With GGA-PBEsol, we obtain for zinc-blende InP (F-43m) (+6.75% shear strain between [001] and [110]) a calculated direct gap E$_g$,dir of 0.322 eV. Measurements on unstrained InP (cubic (-43m), F-43m) find a band gap of 1.35 eV. With revTPSS, we obtain for trigonal GaIn$_7$N$_5$As$_3$ (P3m1) (remark: doubtful: it includes the strain energy of another functional's geometry) a heat of formation of 0.1 eV/atom. With DFT-LDA, we obtain for Ag3CuRu2 (Amm2) (+0.75% biaxial strain in the (001) plane) an electronic DOS in a window of about ±0.2 eV centered on the Fermi energy of 1.379 states/eV per atom and a largest atomic spin magnetic moment of 0.001 Bohr magnetons. With TM, we obtain for trigonal MnSrSeO$_6$ (P312) a cell volume per atom of 13 Å³ per atom. With DFT-LDA, we obtain for triclinic Rh$_2$FeSe$_4$ (P$\bar{1}$) (remark: doubtful: it includes the strain energy of another functional's geometry) a heat of formation of -0.3 eV/atom. With GGA-PBEsol, we obtain for tetragonal Al$_2$PdCo$_2$IrMn$_2$ (P4mm) an electronic DOS in a window of about ±0.4 eV centered on the Fermi energy of 0.538 states/eV per atom, a spin polarization ratio near the Fermi energy of 48.39 %, a largest atomic spin magnetic moment of 3.311 Bohr magnetons and a total energy with respect to the P$\bar{4}$m2-ordered phase of 48.64 meV atom⁻¹. With MACE-MPA-0 (machine-learned potential), we obtain for tetragonal Au$_4$NbMg$_3$ (P4/mmm) a G$_{Hill}$ of 31.31 GPa, a VRH Young's modulus of 84.38 GPa, an elastic constant C$_{11}$ of 108.0 GPa, an elastic constant C$_{12}$ of 79.88 GPa, an elastic constant C$_{13}$ of 86.48 GPa and an elastic constant C$_{33}$ of 109.1 GPa. Calculations on tetragonal PbAl$_4$Pt (P4/mmm) with PET-OMat-S (machine-learned potential) (remark: doubtful: it relaxed to a cell whose proportions differ from the given one's by over 8%) yield an elastic constant C$_{11}$ of 121.0 GPa, an elastic constant C$_{12}$ of 22.97 GPa, an elastic constant C$_{13}$ of 45.76 GPa, an elastic constant C$_{33}$ of 117.5 GPa and an elastic constant C$_{44}$ of -4.50 GPa. Calculations on tetragonal GaCr$_7$ (I4/mmm) with GGA-PBEsol (remark: doubtful) yield an electronic DOS in a window of about ±0.2 eV centered on the Fermi energy of 0.586 states/eV per atom, a spin polarization ratio near the Fermi energy of 5.10 %, a G$_{Hill}$ of 113.5 GPa, a VRH Young's modulus of 266.2 GPa, an elastic constant C$_{11}$ of 253.7 GPa and an elastic constant C$_{12}$ of 18.28 GPa. Calculations on CaPtGa6 (P4/mmm) with r2SCAN+rVV10 yield a calculated band gap of 0.0 eV. With HLE16, we obtain for rhombohedral Sc$_4$Pb$_3$O$_9$ (R3) an orientationally averaged effective hole mass (harmonic average) of 2.741 m_0. Calculations on rhombohedral SnZrHfSe$_6$ (R$\bar{3}$) (R$\bar{3}$-type order, 0% pairs of dissimilar atoms) with MACE-MPA-0 (machine-learned potential) (remark: doubtful: it includes the strain energy of another functional's geometry) yield a total energy with respect to the R3-ordered phase of -25.03 meV atom⁻¹. Calculations on orthorhombic Ga$_3$InP$_2$Sb$_2$ (Cmm2) with HSE06 hybrid DFT yield a calculated direct gap E$_g$,dir of 0.517 eV. With r2SCAN meta-GGA, we obtain for Ti4Mo3 (C2/m) (+1.5% biaxial strain in the (100) plane) a longest Mo–X distance (X = first-shell neighbor) of 2.793 Å and an out-of-plane strain normal to (100) of -1.683 %. With HISS, we obtain for triclinic C$_{24}$H$_{56}$BiI$_9$N$_4$ (P$\bar{1}$) (ε_[010] = -1.5%, uniaxial) a calculated band gap of 3.2 eV. Measurements on unstrained C24H56BiI9N4 (P-1) find an optical gap of 1.58 eV (absorption onset). With BEEF-vdW, we obtain for rhombohedral In$_4$Ti$_7$ (R$\bar{3}$m) (ε_[0001] = +0.5%, uniaxial) (remark: doubtful) a net magnetization of 0.2 μB per atom. With GGA-PBEsol, we obtain for Ru4ZnGa5 (P4/mmm) a softest optical mode frequency at q = 0 (negative if unstable) of 47.96 cm⁻¹. With HSE12, we obtain for monoclinic Cu$_{21}$AuIr$_2$ (P2/m) a cell volume per atom of 12 Å³ per atom. With Stillinger-Weber (force field), we obtain for trigonal ZnHg$_3$S$_2$Se$_2$ (P3m1) (ε_[1$\bar{1}$00] = +0.5%, uniaxial) a strain energy of 0.131 meV atom⁻¹ and a uniaxial tensile stress (negative in compression) of 0.318 GPa. Calculations on orthorhombic PtSrO$_3$ (Imma) with HSE06 hybrid DFT yield a calculated band gap of 1.4 eV. Calculations on orthorhombic Sc$_2$Ge$_3$ (Immm) with PET-MAD-S 1.6 (machine-learned potential) yield a cell volume per atom of 19 Å³ per atom. With GGA-PBEsol, we obtain for tetragonal Pt$_2$Fe$_5$Mn (I4/mmm) (cell parameters taken from MnFe$_5$Co$_2$) an electronic DOS in a window of about ±0.2 eV centered on the Fermi energy of 1.390 states/eV per atom, a spin polarization ratio near the Fermi energy of -15.64 %, a largest atomic spin magnetic moment of 2.296 Bohr magnetons, a magnetocrystalline anisotropy energy E$_{MCA}$ (positive favors an easy axis) of -0.043 meV atom⁻¹, a K$_{MCA}$ (> 0 for an easy axis) of -0.637 MJ/m³ and an element-resolved orbital moment for the most magnetic element of 0.052 Bohr magnetons. With GGA-PBEsol, we obtain for MnReIr8 (P4/m) (spins up-up-down) (remark: doubtful) a relative total energy (ferromagnetic start = 0) of 16.11 meV per Mn atom. With PET-MAD-S 1.6 (machine-learned potential), we obtain for MgZnLa2Sn2 (Immm) a G$_{Hill}$ of 24.88 GPa, a VRH Young's modulus of 63.81 GPa, a Hill-averaged Poisson ratio of 0.282, a longitudinal wave velocity of the polycrystalline aggregate of 3.677 km s⁻¹, a polycrystalline transverse sound velocity of 2.025 km s⁻¹ and a Debye temperature from elastic constants of 222.4 K. Calculations on tetragonal ZrCa$_2$O$_2$Se$_2$ (I4/mmm) with r2SCAN meta-GGA yield an incompressibility of 83 GPa. Calculations on trigonal HfSn$_4$S$_4$Se$_6$ (P3m1) with PET-OMat-S+D3(BJ) (machine-learned potential) yield a G$_{Hill}$ of 19.25 GPa, a VRH Young's modulus of 48.27 GPa, an elastic constant C$_{11}$ of 110.5 GPa, an elastic constant C$_{12}$ of 28.36 GPa, an elastic constant C$_{13}$ of 15.06 GPa and an elastic constant C$_{33}$ of 26.97 GPa. Calculations on AgFe2GaTe4 (Aem2) with GGA-PBEsol (remark: not the ground state) yield a heat of formation of 0.1 eV/atom. Calculations on KNaPH (P3m1) (+1.5% uniaxial strain along [11-20]) with AM05 yield a conduction-band effective mass of 0.27 m_0. Calculations on orthorhombic Al$_6$Ir$_5$ (Immm) with MACE-MPA-0 (machine-learned potential) yield an incompressibility of 221 GPa. Calculations on Mg5ZnSe3Te3 (P3m1) with GGA-PBEsol yield a heat of formation of -0.9 eV/atom. With HSE06 hybrid DFT, we obtain for rhombohedral WNb$_2$TaC$_4$ (R3m) (R3m-type order, 10% pairs of dissimilar atoms) (remark: doubtful: it includes the strain energy of another functional's geometry) an E$_{rel}$ (reference: R3m ordering, 20% unlike pairs) of 5.501 meV atom⁻¹. Calculations on tetragonal Pb$_6$SiGeO$_2$ (P4/mmm) with BEEF-vdW (remark: doubtful) yield an electronic DOS in a window of about ±0.2 eV centered on the Fermi energy of 0.220 states/eV per atom.